Computed values

## Al4 As4 In1 N1 (space group Imm2, No. 44)
HSE06 results
computed smallest direct gap: 1.063 eV

## ordered Ga$_{0.125}$Al$_{0.875}$P$_{0.25}$As$_{0.75}$ (space group Pm, No. 6)
OFR2 results
computed smallest direct gap: 1.559 eV

## C$_6$H$_{12}$N$_2$PdS$_4$ (space group P$\bar{1}$, No. 2)
DD-r2SCANH results
computed smallest direct gap: 4.726 eV

## Cd3 S1 Te2 (space group P3m1, No. 156)
HSE06 results
computed smallest direct gap: 0.975 eV

## Ag2 Hg1 S3 Si1 Te1 (space group Cm, No. 8)
HSE06 results
computed smallest direct gap: 1.394 eV

## scheelite LuVO$_4$, +3% [110] uniaxial strain
LDA+U results
computed smallest direct gap: 2.755 eV
expt.: unstrained LuVO4 (I41/amd): band gap 3.79 eV (normal-incidence reflectance maximum)

## C$_6$H$_4$S$_4$ (space group P$\bar{1}$, No. 2), at 0.5 gigapascals
GW (G₀W₀@r2SCAN) results
computed smallest direct gap: 3.535 eV

## ordered BiInSe$_{1.5}$Te$_{1.5}$ (space group R3m, No. 160)
HSE06 results
computed smallest direct gap: 1.146 eV